Computed values

AgInSn2 [P4/mmm], +6.75% shear strain between [100] and [001] by HISS -> lowest optical phonon at the zone centre (negative if imaginary) 18.82 cm⁻¹
AlB3N4 [P-4m2], +2.4% biaxial strain in the (001) plane by r²SCAN -> theoretical band gap 3.77 eV
CrB-type YSi, -4.5% uniaxial strain along [010] by DFT-LDA -> volume 19.9 Å³/atom
SrZrNi2 [P4/mmm] by GGA-PBEsol -> theoretical band gap 0.00 eV
Cd2SnPbAs4 [I-42m] by r²SCAN -> formation energy -0.12 eV/atom
Ga3AlAsSb2P [Pm] by HSEsol -> theoretical band gap 0.94 eV
Zn3CdIn2P2N8 [P1] by PET-MAD-S 1.6 (machine-learned potential) -> volume 12.0 Å³/atom
MgGeN2 [I-42d] by GGA-PBEsol (remark: without LO-TO splitting) -> highest zone-center phonon 736 cm-1
Ba4PoTe3 [Pm-3m] by r²SCAN -> density 5.291 g/cm³, mean distance to the nearest neighbour 3.551 Å, lattice constant a 7.101 Å, mean distance from Po to its 6 nearest neighbours 3.551 Å, mean distance from Te to its 6 nearest neighbours 3.551 Å
Mg3CdO4 [P-43m] by vdW-DF3-opt1 -> elastic constant C44 61.44 GPa, Poisson's ratio (Hill average) 0.355, longitudinal speed of sound in a polycrystal 6.425 km/s, transverse speed of sound in a polycrystal 3.049 km/s, elastic Debye temperature 435.3 K
AgHg2AlS4 [I-42m] by HSE -> theoretical smallest direct gap 1.576 eV
hR24-WB3 [R-3m] by vdW-DF3-opt1 -> density of states within about 0.2 eV of the Fermi level 0.103 states/eV per atom
WO3 [Pm-3m], +2.25% shear strain between [001] and [110] by r²SCAN -> energy relative to the unstrained cell 1.618 meV/atom, shear stress 1.685 GPa
Ti4Ru [I4/m] by r²SCAN -> lowest optical phonon at the zone centre (negative if imaginary) 111.3 cm⁻¹
BiSb3S2Te4 [R3m] by DFT-LDA -> theoretical band gap 0.27 eV
FrAg4Br5 [Immm] by GGA-PBEsol -> formation energy -0.57 eV/atom
L12 Pt3In [Pm-3m] by SG4 -> lowest optical phonon at the zone centre (negative if imaginary) 106.8 cm⁻¹
CdZn4SeTe4 [Imm2] by vdW-DF3-opt2 -> formation energy -0.44 eV/atom
RbCsIn2Se4 [P-6m2] by r²SCAN -> density 5.332 g/cm³, mean distance to the nearest neighbour 2.978 Å, lattice constant a 4.115 Å, lattice constant c 16.23 Å, mean distance from the In site to its 6 nearest neighbours 2.805 Å
Zr4Se3S [I4mm] by HSE -> density of states within about 0.4 eV of the Fermi level 0.463 states/eV per atom, highest zone-centre vibration of the computed cell 297.3 cm⁻¹, energy of mixing from ZrS and ZrSe in the P4/nmm structure 14.94 meV/atom
InAl4As3Sb2 [Imm2] by r²SCAN (remark: without LO-TO splitting) -> highest zone-center phonon 362 cm-1
MnCo3 [Pm-3m] by PET-OMat-S (machine-learned potential) (remark: without LO-TO splitting) -> highest zone-center phonon 266 cm-1
AlSb [P6_3/mmc], +1% biaxial strain in the (0001) plane by MACE-MPA-0 (machine-learned potential) (remark: without LO-TO splitting) -> highest zone-center phonon 223 cm-1 [experiment: unstrained AlSb (F-43m): highest zone-centre phonon 319 cm⁻¹ (infrared reststrahlen reflectivity)]
Sr2BN2Cl [R-3m], on the lattice of Sr2BN2Br by HSE -> theoretical smallest direct gap 3.775 eV